First-principles data

zirconium tantalum niobium boride ZrTa2NbB4 [Pmm2, #25] / PBEsol+DMFT / largest lasting moment of a d shell in the paramagnet 0.039 μB / largest instantaneous moment of a d shell 1.681 μB / mass enhancement of the quasiparticles 1.020
MgLaAg2Zn2 intermetallic [P-3m1, #164] / HSE06 / volume 21 Å³/atom
lead tin oxide PbSnO3 [R-3, #148], under 6 GPa pressure / HSE06 / theoretical band gap 3.6 eV [observed: PbSnO3 (Fd-3m) at ambient pressure: band gap 2.8 eV (powder, UV-vis diffuse reflectance)]
K2NiF4-type Ca2SiO4, uniaxially strained by +1.6% along [110] / MACE-MPA-0+D3(BJ) (machine-learned potential) / energy relative to the unstrained cell 2.504 meV/atom / uniaxial stress, positive in tension 4.605 GPa
CsCl-type RhAl / r2SCAN / density 8.169 g/cm³ / mean distance to the nearest neighbour 2.579 Å / lattice constant a 2.978 Å / mean distance from the Rh site to its 4 nearest neighbours 2.579 Å [observed: density 8.1 g/cm³ (X-ray), a = 2.986 Å (CsCl type)]
W [Pm-3n, #223] / BEEF-vdW / lowest optical phonon at the zone centre (negative if imaginary) 98.18 cm⁻¹
In4AlAsBi4 [R3m, #160], lattice fixed to that of In4AlAsSb4 / HSE06 / theoretical band gap 0.0 eV
zirconium tin oxide ZrSnO4 [C2/c, #15] / RS-DDH / theoretical band gap 5.5 eV
Ti2ZnAl [I4/mmm] / r2SCAN / volume 16 Å³/atom
IrCu3 intermetallic [I4/mmm, #139] / r2SCAN / volume 12 Å³/atom
CaMg2NBi [P4/mmm, #123] / PBEsol / bulk modulus 70 GPa
palladium silver carbide PdAgC2 [P63/mmc, #194] / LDA / formation energy 1.7 eV/atom
Mn3FeNi2 intermetallic [P4/mmm, #123], (110) plane strained biaxially by -3% / SevenNet-l3i5 (machine-learned potential) (remark: doubtful: it relaxed to a cell whose proportions differ from the given one's by over 8%) / lowest optical phonon at the zone centre (negative if imaginary) 119.3 cm⁻¹
Ge2TeSe6 [C2/m, #12] / rVV10 / density of states within about 0.2 eV of the Fermi level 0.277 states/eV per atom
NiAs-type NbS, (10-10) plane strained biaxially by +3% / AM05 / density of states within about 0.2 eV of the Fermi level 0.669 states/eV per atom / mean Fermi velocity 5.150 10⁵ m/s / energy relative to the unstrained cell 26.17 meV/atom / mean in-plane stress, positive in tension 9.161 GPa
KMgAsCl6 [P312] / PBEsol / lowest optical phonon at the zone centre (negative if imaginary) 54.85 cm⁻¹ / mean electronic relative permittivity 3.201 / long-wavelength refractive index (mean over directions) 1.789 / birefringence (extraordinary less ordinary index) -0.175